First-principles data

compound  symmetry  system  functional  result  experiment
rhombohedral Sc₂PbTiO₆  No. 146  +2.4% biaxial strain in the (0001) plane  r2SCAN  strain normal to the (0001) plane -2.011 %  -
tetragonal LaRu₂Si₂N  No. 139  -  BEEF-vdW  density of states within about 0.4 eV of the Fermi level 0.380 states/eV per atom  -
trigonal NaAgPtH₆  No. 149  -  r²SCAN+rVV10  mean electron effective mass 0.55 m_e  -
trigonal Mo₂N  No. 162  -  PBEsol  volume 12.0 Å³/atom  Mo2N (I41/amd): volume = 11.76 Å³/atom (diffraction)